First-principles data

SrHfGeO5 in C2/c by HSE06 → calculated band gap E_g 5.51 eV
Mn2CoSn3 in Cmmm, (001) face by r2SCAN → electron work function 4.58 eV
spinel AgIn5S8 by HSE06 → calculated band gap E_g 1.00 eV; vs experiment: AgIn5S8 (cubic spinel, Fd-3m): band gap = 1.8 eV (300 K, direct)
Sc7Ni2Te2 in Imm2 by r2SCAN+rVV10 → formation enthalpy -0.70 eV/atom
half-Heusler ScAuSn in F-43m by rev-vdW-DF2 → V/N 22.5 Å³ per atom; vs experiment: volume = 22.04 Å³/atom (diffraction)
Ti6Ga2O in Fm-3m by r2SCAN → r2SCAN-BTE phonon thermal conductivity at 300 K, maximised over all directions 12.89 W/m·K
La12Ni6Zn in Im-3, (111) face, spin polarization neglected by r2SCAN → surface formation energy 0.85 J/m^2
RbSb2Se4 in P-1 by r2SCAN → shear modulus 9 GPa, Young's modulus 21 GPa
SrSCl in Immm, (011) face by r2SCAN+U → ionisation energy 5.48 eV
1T-GeS2 by r2SCAN+rVV10 → lattice contribution to the thermal conductivity along a at 300 K (Boltzmann transport, r2SCAN functional) 12.12 W/m·K, phonon thermal conductivity along b at 300 K from r²SCAN Boltzmann transport calculations 12.12 W/m·K, κ_L along c at 300 K (r2SCAN-BTE) 2.10 W/m·K, phonon mean free path at 50% cumulative lattice thermal conductivity at 300 K (BTE, r2SCAN) 31.2 nm, directionally averaged lattice thermal conductivity κ_l at 300 K for a monoisotopic composition (Peierls–Boltzmann equation, r2SCAN) 8.90 W/m·K, τ_4ph⁻¹/τ_tot⁻¹ for heat-carrying modes (r2SCAN-BTE, T = 300 K) 4.0 %
MnNi3Ge2 in P21/m by r2SCAN → K_0 143 GPa
HfTi2P in Cmcm by r2SCAN → formation enthalpy -0.94 eV/atom